Task: estimate the CHGNet 0.3.0 (machine-learned potential) result for monoclinic CdS₂Sn (space group C2/m) (-1.2% biaxial strain in the (001) plane).
Answer: atomic volume 23 A^3/atom

Q: What does B3LYP+SOC give for tetragonal AlBeGaSe₄ (space group I-4) (-0.8% biaxial strain in the (001) plane)?
A: The calculated smallest direct gap is 2.834 eV, the energy relative to the unstrained structure is 0.741 meV/atom and the mean in-plane stress (negative in compression) is -0.643 GPa.

Q: What does DFT-PBEsol give for monoclinic rhodium aluminide (space group P2/m)?
A: The calculated E_gap is 0.0 eV.

Q: What does DFT-r2SCAN give for tetragonal Au₂Nb (space group I4/mmm)?
A: The atomic volume is 17 A^3/atom.
Measurements on Au2Nb (P6/mmm) find a volume of 16.69 Å³/atom (diffraction).

Q: What does DFT (LDA) give for cubic Co₂InTa (space group Fm-3m) (remark: doubtful)?
A: The atomic volume is 14 A^3/atom.

Q: What does DFT-r2SCAN give for cubic Fe₄TaTi (space group F-43m) (on the lattice of HfTiFe4) (remark: doubtful; without LO-TO splitting)?
A: The top zone-centre optical mode is 385 cm⁻¹.

Q: What does DFT-PBEsol give for NiZn2Si (space group I-4m2)?
A: The calculated E_gap is 0.0 eV.

Task: estimate the DFT-PBEsol result for Mg2ScAl3O8 (space group R-3m).
Answer: static relative permittivity 10